DFT results

CdZn4Se5 in R3m, -0.75% biaxial strain in the (0001) plane by PET-MAD-S 1.6 (machine-learned potential) -> energy relative to the unstrained cell 0.900 meV/atom, mean in-plane stress, positive in tension -0.834 GPa
wurtzite AlAs, -1.2% uniaxial strain along [0001] by GW (G₀W₀@HSE06) -> calculated band gap 2.66 eV; vs experiment: unstrained AlAs (F-43m): band gap = 2.16 eV
Ag3Cu in P4/mmm by TPSS -> formation energy 0.05 eV per atom
FeCuC5N6O in I4mm by WC -> calculated band gap 0.95 eV
LaNi2B2C in I4/mmm by MACE-MPA-0 (machine-learned potential) -> formation energy -0.47 eV per atom
Sc2C in P-3m1, +1% biaxial strain in the (0001) plane, other dimensions held by r2SCAN -> mean distance to the nearest neighbour 2.292 Å, shortest distance from C to its first shell of neighbours 2.292 Å, longest distance from C to its first shell of neighbours 2.292 Å
BaMgPt2In in I-4m2, on the lattice of BaMgPt2Al by r2SCAN -> density of states within about 0.2 eV of the Fermi level 0.438 states/eV per atom, Drude plasma energy (mean over directions) 4.829 eV, Drude plasma energy (in the basal plane) 4.907 eV, Drude plasma energy (along c) 4.671 eV, resistivity times mean free path, ρλ (mean over directions) 14.64 10⁻¹⁶ Ω m², resistivity times mean free path, ρλ (in the basal plane) 13.63 10⁻¹⁶ Ω m²
NaMgVO4 in Cmcm by PBEsol -> static dielectric constant 13.3
Ti2W3 in R-3m, +1% biaxial strain in the (0001) plane by r2SCAN -> strain normal to the (0001) plane -1.070 %
AgMg2GaO4 in I-42m by HSE06 -> lattice constant a 4.829 Å, lattice constant c 8.692 Å, density 4.754 g/cm³, mean distance to the nearest neighbour 1.945 Å
Ge-III by PBEsol -> longitudinal speed of sound in a polycrystal 4.594 km/s, transverse speed of sound in a polycrystal 2.842 km/s, elastic Debye temperature 341.3 K; vs experiment: Ge (Fd-3m): longitudinal speed of sound = 5400 m/s (low frequency); Ge (cubic, Fd-3m): transverse speed of sound = 3.207 km/s (0 K); Ge (diamond, Fd-3m): Debye temperature = 370 K (0 K)
Cd2Zn2SeTe3 in Cm by AM05 -> calculated band gap 0.68 eV